First-principles data

tetragonal MgLi$_{2}$SiTe$_{4}$ [No. 121]; DFT (PBEsol); volume 29.6 Å^3/atom
tetragonal Al$_{4}$NSb$_{3}$ [No. 121]; DFT (r2SCAN); volume 22.9 Å^3/atom
CuNiSi4 [R-3m]; hybrid DFT (HSE06); volume 13.9 Å^3/atom
rhombohedral Al$_{4}$PAs$_{2}$Sb [No. 160], uniaxial strain ε = +3% along [0001]; SOGGA; volume 24.0 Å^3/atom
rhombohedral NiAl$_{4}$ [No. 166]; DFT (r2SCAN); volume 14.5 Å^3/atom
cubic Ti$_{3}$Sn [No. 221]; vdW-DF3-opt1; volume 17.4 Å^3/atom
orthorhombic YRhIn$_{2}$ [No. 63]; DFT (PBEsol); volume 21.1 Å^3/atom
A15 Mo$_{3}$Sn, (110) in-plane biaxial strain of +1.6%; DFT (r2SCAN); volume 16.8 Å^3/atom
trigonal BaLuO$_{6}$Br [No. 149]; DFT (PBEsol); volume 15.5 Å^3/atom
hexagonal LaCu$_{2}$Zn$_{3}$ [No. 191]; DFT (r2SCAN); volume 16.8 Å^3/atom
tetragonal FeCoS$_{2}$ [No. 115]; rev-vdW-DF2; volume 15.6 Å^3/atom
fergusonite LaNbO4 [C2/c]; WC; volume 13.7 Å^3/atom; vs measured: volume = 13.95 Å³/atom (diffraction)